{"formula": "NaCl-type silver monofluoride", "experiment": "volume = 14.89 Å³/atom (diffraction)", "xc": "vdW-DF-cx", "volume [Å³/atom]": 14.8}
{"formula": "neodymium hexaboride", "sg": "Pm-3m", "experiment": "C11 = 469 GPa (single crystal, 200 K, ultrasonic), C12 = 73 GPa (single crystal, 200 K, ultrasonic)", "xc": "vdW-DF-cx", "isotropic shear modulus [GPa]": 107, "tensile modulus (isotropic) [GPa]": 267, "isotropic Poisson ratio ν": 0.248, "C11 [GPa]": 467, "C12 [GPa]": 31.6, "C13 [GPa]": 31.6}
{"formula": "Sr(NO3)2", "sg": "Pa-3", "experiment": "shear modulus = 11.5 GPa (293 K, Hill average of single-crystal elastic constants), Young's modulus = 36 GPa (298 K, Hill average of single-crystal elastic constants), Poisson's ratio = 0.347 (293 K, Hill average of single-crystal elastic constants), C11 = 42.55 GPa (293 K, ultrasonic), C12 = 29.21 GPa (cubic, single crystal, 293 K)", "xc": "RPBE", "isotropic shear modulus [GPa]": 6.53, "tensile modulus (isotropic) [GPa]": 17.4, "isotropic Poisson ratio ν": 0.331, "C11 [GPa]": 24.0, "C12 [GPa]": 13.7, "C13 [GPa]": 13.7}
{"formula": "K2FeGe3Se8", "sg": "P21", "experiment": "band gap = 1.95 eV (monoclinic)", "xc": "PBE", "theoretical direct gap Eg^dir [eV]": 0.23}
{"formula": "strontium dicarbide-I", "xc": "r2SCAN", "E_coh [eV/atom]": 5.81}
{"formula": "Cs2W3O9(TeO3)", "sg": "P63", "xc": "HSE06", "formation energy per atom [eV/atom]": -2.00}
{"formula": "chalcocyanite (copper sulphate)", "experiment": "static permittivity = 10.3 (293 K, anhydrous)", "xc": "PBE", "total (electronic + ionic) dielectric constant": 11.9}
{"formula": "rubidium iron molybdate", "sg": "P-3m1", "experiment": "a = 5.69, c = 7.48 Å", "xc": "PBE+D3", "remark": "D3 may have made this false", "cell parameter a [Å]": 5.746, "lattice constant c [Å]": 7.626}
{"formula": "Pb", "sg": "Fm-3m", "experiment": "bulk modulus = 44 GPa (approximate value)", "xc": "PET-OMat, Reuss's bound at 300 K, on a structure that the potential relaxed and DFT didn't", "compression modulus [GPa]": 41}
{"formula": "orthorhombic praseodymium scandium oxide", "experiment": "band gap = 4.74 eV", "xc": "MS2", "remark": "4f levels left out", "theoretical bandgap [eV]": 4.81}
{"formula": "CeIr2", "sg": "Fd-3m", "experiment": "a = 7.581 Å (single crystal, single-crystal X-ray diffraction)", "xc": "vdW-DF2", "cell parameter a [Å]": 7.862}
{"formula": "ErPt3", "sg": "Pm-3m", "experiment": "volume = 16.63 Å³/atom (diffraction)", "xc": "B3LYP", "volume [Å³/atom]": 17.7}
{"formula": "Cr5Ge3", "sg": "I4/mcm", "xc": "vdW-DF3-opt2", "remark": "in its own antiferromagnetic order", "net magnetic moment μ [μ_B/atom]": 0.00}
{"formula": "cerium tritelluride", "sg": "Cmcm", "xc": "r²SCAN+D3", "local spin moment on Ce [μB]": 0.94}
{"formula": "thallous chloride", "sg": "Pm-3m", "experiment": "shear modulus = 9 GPa, Young's modulus = 25 GPa, Poisson's ratio = 0.324 (CsCl type, 298 K, Hill average from single-crystal constants, ultrasonic pulse), C11 = 40.3 GPa (single crystal), C12 = 15.3 GPa (single crystal)", "xc": "rVV10", "isotropic shear modulus [GPa]": 11.5, "tensile modulus (isotropic) [GPa]": 30.6, "isotropic Poisson ratio ν": 0.334, "C11 [GPa]": 48.6, "C12 [GPa]": 21.8, "C13 [GPa]": 21.8}
{"formula": "hexagonal Ce3Al", "experiment": "a = 7.04, c = 5.45 Å (hexagonal)", "xc": "vdW-DF3-opt2", "cell parameter a [Å]": 6.672, "lattice constant c [Å]": 5.167}